First-principles data

monoclinic ordered Zr₀.₅Ti₀.₅SSe in No. 6, biaxial ε∥ = +2.4%, (100) plane | PBE+D3(BJ) | lattice constant a: 5.713 Å | lattice constant b: 3.641 Å | lattice constant c: 6.308 Å | density: 4.571 g/cm³ | mean distance to the nearest neighbour: 2.510 Å | shortest distance from Se to its first shell of neighbours: 2.580 Å
monoclinic Zn₄Cd₂S₃Te₃ in No. 8, biaxial ε∥ = +1%, (001) plane | DFT-r2SCAN | lattice constant a: 13.99 Å | lattice constant b: 4.222 Å | lattice constant c: 11.70 Å | density: 5.144 g/cm³ | mean distance to the nearest neighbour: 2.468 Å | shortest distance from Te to its first shell of neighbours: 2.601 Å
rhombohedral Cu₃Co₂ in No. 166 | DFT-PBEsol | lattice constant a: 2.470 Å | lattice constant c: 31.08 Å | density: 9.358 g/cm³ | mean distance to the nearest neighbour: 2.470 Å | shortest distance from Cu to its first shell of neighbours: 2.470 Å | longest distance from Cu to its first shell of neighbours: 2.534 Å
hexagonal Sn₂Co₃Eu in No. 191 | PBE+U | lattice constant a: 9.672 Å | lattice constant c: 4.053 Å
rhombohedral MoTaCSi in No. 160 | DFT-r2SCAN | lattice constant a: 3.106 Å | lattice constant c: 19.47 Å | density: 9.707 g/cm³ | mean distance to the nearest neighbour: 2.275 Å | shortest distance from Mo to its first shell of neighbours: 2.108 Å | longest distance from Mo to its first shell of neighbours: 2.108 Å
Pb2CoCdO4 in P4/mmm | DFT-PBEsol | lattice constant a: 3.805 Å
ScNi6C2Te2 in Pm, +2.4% biaxial strain in the (100) plane | DFT-PBEsol | lattice constant a: 6.351 Å | lattice constant b: 3.686 Å | lattice constant c: 7.203 Å | density: 6.944 g/cm³ | mean distance to the nearest neighbour: 2.016 Å | shortest distance from C to its first shell of neighbours: 1.801 Å
cubic cadmium selenide in No. 216, biaxial ε∥ = +0.75%, (111) plane | DFT-PBEsol | lattice constant a: 6.107 Å | density: 5.582 g/cm³ | mean distance to the nearest neighbour: 2.640 Å | shortest distance from Cd to its first shell of neighbours: 2.640 Å | longest distance from Cd to its first shell of neighbours: 2.646 Å | strain normal to the (111) plane: -0.677 % [measured: unstrained CdSe (zincblende, F-43m): a = 6.06 Å (300 K), density = 5.74 g/cm³ (300 K)]
rhombohedral ZnMo₃Ta₃Ge in No. 146, +2.4% uniaxial deformation along [0001] | DFT-PBE | lattice constant a: 7.107 Å | lattice constant c: 8.968 Å | density: 12.30 g/cm³ | mean distance to the nearest neighbour: 2.589 Å | shortest distance from Mo to its first shell of neighbours: 2.517 Å | longest distance from Mo to its first shell of neighbours: 3.163 Å
tetragonal ordered Ta₀.₅Nb₀.₅Ru₃ in No. 123, biaxial ε∥ = -0.8%, (001) plane | DFT (LDA) | lattice constant a: 3.791 Å | lattice constant c: 7.714 Å | density: 13.18 g/cm³ | mean distance to the nearest neighbour: 2.681 Å | shortest distance from Nb to its first shell of neighbours: 2.681 Å | longest distance from Nb to its first shell of neighbours: 2.704 Å
orthorhombic AsTaO₄ in No. 65, at 4.5 GPa | DFT-PBEsol | lattice constant a: 6.678 Å | lattice constant b: 6.809 Å | lattice constant c: 3.093 Å | density: 7.555 g/cm³ | mean distance to the nearest neighbour: 1.993 Å | shortest distance from Ta to its first shell of neighbours: 1.951 Å
hexagonal NbMoN₂ in No. 187, +1.6% uniaxial deformation along [0001] | DFT-PBE | lattice constant a: 2.945 Å | lattice constant c: 5.590 Å | density: 8.575 g/cm³ | mean distance to the nearest neighbour: 2.192 Å | shortest distance from Mo to its first shell of neighbours: 2.182 Å | longest distance from Mo to its first shell of neighbours: 2.182 Å
monoclinic Cd₂Au₃ in No. 12 | DFT-PBEsol | lattice constant a: 9.143 Å | lattice constant b: 4.146 Å | lattice constant c: 6.490 Å | density: 15.11 g/cm³ | mean distance to the nearest neighbour: 2.879 Å | β of the conventional cell: 133.2 °
SnGe7Si2 in R3m | DFT-PBE | lattice constant a: 4.089 Å | lattice constant c: 50.20 Å | density: 4.683 g/cm³ | mean distance to the nearest neighbour: 2.476 Å | shortest distance from Si to its first shell of neighbours: 2.426 Å | longest distance from Si to its first shell of neighbours: 2.480 Å
monoclinic Zr₂HfO₆ in No. 5, -1% uniaxial deformation along [001] | DFT-PBE | lattice constant a: 10.80 Å | lattice constant b: 6.237 Å | lattice constant c: 6.753 Å | density: 3.337 g/cm³ | mean distance to the nearest neighbour: 1.960 Å | shortest distance from O to its first shell of neighbours: 1.959 Å
orthorhombic ordered NbW₀.₅Mo₁.₅ in No. 35 | DFT-PBE | lattice constant a: 3.206 Å | lattice constant b: 4.545 Å | lattice constant c: 13.60 Å | density: 11.02 g/cm³ | mean distance to the nearest neighbour: 2.752 Å | shortest distance from W to its first shell of neighbours: 2.728 Å
triclinic MnTl₂KF₆ in No. 2 | PBE+U | lattice constant a: 6.258 Å | lattice constant b: 6.263 Å | lattice constant c: 6.348 Å
In3AlGa2P3As3 in P31m | DFT-PBE | lattice constant a: 7.127 Å | lattice constant c: 13.65 Å | density: 4.582 g/cm³ | mean distance to the nearest neighbour: 2.506 Å | shortest distance from P to its first shell of neighbours: 2.472 Å | longest distance from P to its first shell of neighbours: 2.585 Å
tetragonal Ti₃Sr₂BaO₉ in No. 123 | DFT-PBEsol | lattice constant a: 3.922 Å | lattice constant c: 11.76 Å | density: 5.508 g/cm³ | mean distance to the nearest neighbour: 2.114 Å | shortest distance from Ba to its first shell of neighbours: 2.773 Å | longest distance from Ba to its first shell of neighbours: 2.822 Å
orthorhombic In₂O₃ (indium oxide) in No. 61, biaxial ε∥ = +1.5%, (001) plane | DFT-PBE | lattice constant a: 5.672 Å | lattice constant b: 5.865 Å | lattice constant c: 15.93 Å | density: 6.958 g/cm³ | mean distance to the nearest neighbour: 2.163 Å | shortest distance from O to its first shell of neighbours: 2.150 Å [measured: unstrained In2O3 (phase not stated): density = 7.179 g/cm³ (cubic)]
monoclinic Pb₆SSe₂Te₃ in No. 5 | DFT-PBE | lattice constant a: 7.791 Å | lattice constant b: 13.61 Å | lattice constant c: 7.797 Å | density: 7.747 g/cm³ | mean distance to the nearest neighbour: 3.042 Å | β of the conventional cell: 109.6 °
Hf3NiSi4 in Pm, +2.25% biaxial strain in the (010) plane | DFT-PBEsol | lattice constant a: 5.198 Å | lattice constant b: 3.691 Å | lattice constant c: 6.857 Å | density: 9.080 g/cm³ | mean distance to the nearest neighbour: 2.475 Å | shortest distance from Hf to its first shell of neighbours: 2.643 Å
TaMo3As4 in P-6m2, +1% uniaxial strain along [0001] | DFT-PBE | lattice constant a: 6.723 Å | lattice constant c: 3.416 Å | density: 9.542 g/cm³ | mean distance to the nearest neighbour: 2.580 Å | shortest distance from Ta to its first shell of neighbours: 2.609 Å | longest distance from Ta to its first shell of neighbours: 2.609 Å
orthorhombic VGaS₄ in No. 65, at 6 GPa | DFT-PBEsol | lattice constant a: 7.707 Å | lattice constant b: 8.028 Å | lattice constant c: 3.333 Å | density: 4.008 g/cm³ | mean distance to the nearest neighbour: 2.282 Å | shortest distance from Ga to its first shell of neighbours: 2.297 Å
hexagonal RuScGe in No. 189 | DFT (LDA) | lattice constant a: 6.857 Å | lattice constant c: 3.410 Å | density: 7.845 g/cm³ | mean distance to the nearest neighbour: 2.560 Å [measured: a = 6.948 Å (Guinier powder X-ray diffraction)]
tetragonal CoTmP₂ in No. 129 | DFT-PBE | lattice constant a: 3.673 Å | lattice constant c: 9.337 Å
TlSe-type In₀.₅Ga₀.₅Se | DFT-r2SCAN | lattice constant a: 8.119 Å | lattice constant c: 6.332 Å | density: 5.450 g/cm³ | mean distance to the nearest neighbour: 2.617 Å | shortest distance from Ga to its first shell of neighbours: 2.434 Å | longest distance from Ga to its first shell of neighbours: 2.434 Å [measured: a = 8.051, c = 6.317 Å (X-ray diffraction)]
monoclinic ordered LaCl₁.₅Br₁.₅ in No. 6 | DFT-PBEsol | lattice constant a: 7.472 Å | lattice constant b: 4.376 Å | lattice constant c: 7.736 Å | density: 4.644 g/cm³ | mean distance to the nearest neighbour: 2.968 Å | β of the conventional cell: 118.1 °
monoclinic ordered Zr₀.₅Ti₀.₅PtSi₂ in No. 6, biaxial ε∥ = -1.5%, (010) plane | DFT-PBE | lattice constant a: 5.177 Å | lattice constant b: 4.120 Å | lattice constant c: 5.661 Å | density: 8.822 g/cm³ | mean distance to the nearest neighbour: 2.579 Å | shortest distance from Pt to its first shell of neighbours: 2.536 Å
BaCa3O4 in C2/m, -0.75% biaxial strain in the (010) plane | DFT-PBEsol | lattice constant a: 11.54 Å | lattice constant b: 3.503 Å | lattice constant c: 6.139 Å | density: 4.372 g/cm³ | mean distance to the nearest neighbour: 2.368 Å | shortest distance from Ba to its first shell of neighbours: 2.601 Å
orthorhombic ordered Sb₂Se₁.₅S₁.₅ in No. 31 | PBE+D3(BJ) | lattice constant a: 3.916 Å | lattice constant b: 11.48 Å | lattice constant c: 11.13 Å | density: 5.442 g/cm³ | mean distance to the nearest neighbour: 2.601 Å | shortest distance from Se to its first shell of neighbours: 2.639 Å
rhombohedral Ni₂CoFe₂ in No. 166, biaxial ε∥ = +1.5%, (0001) plane | DFT-PBEsol | lattice constant a: 2.499 Å | lattice constant c: 30.37 Å | density: 8.736 g/cm³ | mean distance to the nearest neighbour: 2.466 Å | shortest distance from Fe to its first shell of neighbours: 2.474 Å | longest distance from Fe to its first shell of neighbours: 2.563 Å